[r2SCAN] PbFBr, sheet, on the lattice of PbFI: electron affinity = 4.1 eV
[HSE06] lithium magnesium nickel hydride Li2MgNi3H9 (P-3m1), under biaxial strain of -1.5% in the (0001) plane: calculated band gap = 0.0 eV
[SevenNet-0 (machine-learned potential)] barium gold cadmium germanide BaAuCdGe2 (I-4m2): lowest optical phonon at the zone centre (negative if imaginary) = -26.03 cm⁻¹
[HLE17] barium praseodymium ruthenium oxide Ba2PrRuO6 (P4/mmm), +4.5% uniaxial deformation along [100] (remark: doubtful): density of states within about 0.2 eV of the Fermi level = 0.337 states/eV per atom, spin polarisation near the Fermi level = 28.39 %
[PBEsol] samarium cesium selenide SmCsSe2 (R-3m): formation energy = -1.6 eV/atom
[r2SCAN] MgZn7S4Se4 (P3m1): formation energy = -1.0 eV/atom
[HSE06+D3] C18H10Cl2P2 (P2_1/c): calculated smallest direct gap = 3.459 eV, hole mass (harmonic mean over directions) = 8.055 m_e
[PBE0-1/3] InGa3As2P2 (Pmm2): calculated band gap = 2.6 eV
[PBEsol+D3] GaS (R-3m): calculated smallest direct gap = 1.575 eV [measured: GaS (3-layer polytype, R-3m): band gap 2.55 eV (film, room-temperature photoluminescence)]
[PBEsol] Tl2WBr6 (Fm-3m), -1% biaxial strain in the (111) plane: density of states within about 0.2 eV of the Fermi level = 0.969 states/eV per atom, energy relative to the unstrained cell = 0.758 meV/atom, mean in-plane stress, positive in tension = -0.459 GPa
[r2SCAN] strontium calcium hafnium oxide SrCaHf2O6 (P4/mmm): lattice constant a = 4.087 Å, lattice constant c = 8.173 Å, density = 7.062 g/cm³, mean distance to the nearest neighbour = 2.207 Å
[MS-PBEl] Mg2Cd5STe6 (Cm): calculated smallest direct gap = 1.241 eV
[SevenNet-l3i5 (machine-learned potential)] erbium iridium silicide ErIrSi3 (I4mm): volume = 17 Å³/atom
[r²SCAN+D3(BJ)] indium gallium aluminum arsenide InGa2AlAs4 (I-4): calculated band gap = 1.1 eV
[MN15] W2S3Se (P3m1): calculated smallest direct gap = 3.165 eV
[PBEsol] hafnium zirconium oxide Hf3ZrO8 (P-4m2), under biaxial strain of -2% in the (110) plane: strain normal to the (110) plane = 0.810 %